Simulation summary

Calculations on LaAuGa (space group P6₃/mmc) with DFT (PBEsol) yield an elastic Debye temperature of 227.9 K.
With SCAN, we obtain for ThCr2Si2-type BaRh₂As₂ a density of states within about 0.2 eV of the Fermi level of 0.617 states/eV per atom.
With DFT (PBEsol), we obtain for NbAs (niobium monoarsenide) (space group I4₁md) (at 2.5 GPa) a volume of 16.9 Å³/atom. In experiments on NbAs (I41md) at ambient pressure, the volume is 17.39 Å³/atom (diffraction).
Calculations on zinc-blende aluminium arsenide (-1% axial strain in the [111] direction) with DFT (PBE) yield a calculated smallest direct gap of 1.732 eV. As measured, unstrained AlAs (zincblende, F-43m) has a smallest direct gap of 2.95 eV (300 K).
Calculations on zinc-blende cadmium(II) telluride (space group F-43m) (+2.4% axial strain in the [110] direction) with Stillinger-Weber (force field) yield a volume of 34.8 Å³/atom. Experiment gives unstrained CdTe (F-43m) a volume of 34.01 Å³/atom (diffraction).
Calculations on AlH₃ (aluminium hydride) (space group R-3c) (at 5 GPa) with GW (G0W0 from PBE) yield a calculated smallest direct gap of 5.136 eV. When AlH3 (R-3c) at ambient pressure is measured, the optical gap is 3.72 eV (powder, UV-vis diffuse reflectance absorption edge).
With DFT-LDA, we obtain for NaNCO (space group R3m) ((0001) plane strained biaxially by +1%) a calculated band gap of 4.29 eV.
Calculations on tetragonal CrB (space group I41/amd) with DFT (PBE) yield a volume of 8.3 Å³/atom. As measured, CrB (Cmcm) has a volume of 8.50 Å³/atom (diffraction).
With DFT-LDA, we obtain for Mg3Sb2 (space group P-3m1) (remark: doubtful: the gap is so narrow that the bands may be crossed or inverted) a calculated band gap of 0.03 eV. Measurements on it find a band gap of 0.82 eV (0 K).
Calculations on In₂BAsSb₂ (space group I-4m2) with PET-OMat-S (machine-learned potential) yield a formation energy of 0.18 eV/atom.
Calculations on w-boron nitride ((10-10) plane strained biaxially by -1%) with DFT (PBEsol) (remark: without LO-TO splitting) yield a highest zone-center phonon frequency of 1131 cm-1. Experiment gives unstrained BN (hexagonal, AA' stacking, P63/mmc) a highest zone-centre phonon of 1366 cm⁻¹ (Raman spectroscopy).
With PBEsol+D3(BJ), we obtain for antifluorite Li2Te (space group Fm-3m) a volume of 20.9 Å³/atom. In the lab, it shows a volume of 22.93 Å³/atom (diffraction).